compound, symmetry, case, method, calculated bandgap [eV], experiment
orthorhombic CaCo4Ge4Sr, Cmmm, -, DFT-HSE06, 0.00, -
trigonal MgO3Zn2, P-3m1, -, SG4, 1.80, "MgO3Zn2 (alloy, P63mc): band gap 3.99 eV (film, optical transmission)"
trigonal Al2CaMgPd2, P-3m1, -, HISS, 0.00, -
cubic Ag7Sn, Fm-3m, (111) plane strained biaxially by +1%, DFT-HSE06, 0.00, -
ScZrTaO6, P42nm, -, EV93, 3.59, -
tetragonal Cu4FeS4, I-42m, uniaxial [001] strain of +2%, PBEsol+DMFT, 0.00, -
tetragonal HfIr6Ru, P4/mmm, -, DFT-r2SCAN, 0.00, -
Zn2SnSiAs4, I-42m, -, mBJ, 0.63, -
orthorhombic LaReSi2, Cmcm, in the LaMnSi2 lattice, HSE12s, 0.00, -
L12 Mn3Ge, Pm-3m, -1.2% uniaxial strain along [001], DFT-HSE06, 0.00, "unstrained Mn3Ge (phase not stated): band gap 0 eV (a metal, no gap)"
tetragonal LiNa3Te2, P-4m2, -, DD-PBE0, 3.50, -
LaCd5, P6/mmm, -, DFT-HSE06, 0.00, -
tetragonal GaHg2Y3, P4/mmm, in the Y3Au2Ga lattice, DFT-HSE06, 0.00, -
orthorhombic NNiSi2SrZn, F222, -, HISS, 0.00, -
tetragonal ClF5Sn2, I4mm, -, GW (G0W0@r2SCAN), 5.03, -
monoclinic Cu10InSn, C2/m, -, HSE12s+SOC, 0.00, -
trigonal Mg3O8Zn5, P3m1, -, GW (G0W0@HSE06), 3.83, -
tetragonal O4ScTa, I41md, in the IrTaO4 lattice, SCAN0, 5.94, -
rhombohedral CoLa2NiSe6, R-3, -, r2SCAN+rVV10, 0.00, -
tetragonal AlInSb2, P-4m2, -, TPSSh, 1.16, -
orthorhombic RhV, Cmmm, (100) plane strained biaxially by +1.5%, DFT-HSE06, 0.00, -
orthorhombic B4N3P, Imm2, -, rVV10, 1.52, -
AgTl2GaF6, P-3m1, -, WC, 3.19, -
rhombohedral Ag3Ir2, R-3m, -, DFT-PBEsol, 0.00, -
NiAs-type CuSn, -, "+2.4% equibiaxial strain in (10-10), other strain components zero", HSE03, 0.00, -
stannite-type Cu2HgSiTe4, -, "+3% equibiaxial strain in (110), other strain components zero", optB86b-vdW, 0.00, -
InAsO4, I41/a, on the lattice of BiAsO4, DFT-PBEsol, 0.34, -
tetragonal Ge3RuY, I4mm, -, DFT (LDA), 0.00, -
Al2NP, Pmn21, -2% biaxial strain in the (001) plane, DFT-HSE06, 1.05, -
rhombohedral MgNaP, R-3m, in the NaMgAs lattice, r2SCAN+rVV10, 1.85, -
tetragonal HfO8TiZr2, P-42m, (100) plane strained biaxially by -0.5%, DFT-PBEsol, 3.43, -
tetragonal BaPtSn3, I4mm, in the BaPtGe3 lattice, DFT-HSE06, 0.00, -